Simulation summary

bcc tantalum, Mn_Ta center, 1 out of 32
functional: DFT (PBE)
density of states within about 0.4 eV of the Fermi level: 1.244 states/eV per atom

Mo3ReS8 [Cm]
functional: PBE+D3(BJ)
mean spacing of the layers: 5.994 Å

tellurium-I, neutral Cu_i center, calculated in a cell of 27 atoms
functional: PBE+D3(BJ)
largest shift of a host atom: 0.251 Å

HfNbO8Ti2 [C222]
functional: SevenNet-0 (machine-learned potential)
volume: 12.9 Å³/atom

ordered Zr0.5Ti0.5C [R-3m], neutral V_Ti center, calculated in a cell of 28 atoms
functional: DFT (PBEsol)
mean outward shift of the defect site's first shell of neighbours: 0.108 Å
largest shift of a host atom: 0.115 Å

Re2Mo2S3Se2Te3 [Cm]
functional: SevenNet-l3i5 (machine-learned potential)
remark: doubtful: it includes the strain energy of another functional's geometry
formation energy: -0.34 eV/atom

Laves phase Bi2Rb, Cd_Bi center, 6.25% Cd doping
functional: DFT (r2SCAN)
remark: doubtful
density of states within about 0.4 eV of the Fermi level: 0.381 states/eV per atom

rhombohedral Bi2Se3 [R-3m], sheet, 3 layers
functional: r²SCAN+D3(BJ)
calculated smallest direct gap: 0.753 eV
measured: Bi2Se3 (tetradymite-type layered, R-3m): optical gap = 0.58 eV (few layers, film, 4 layers, optical absorption)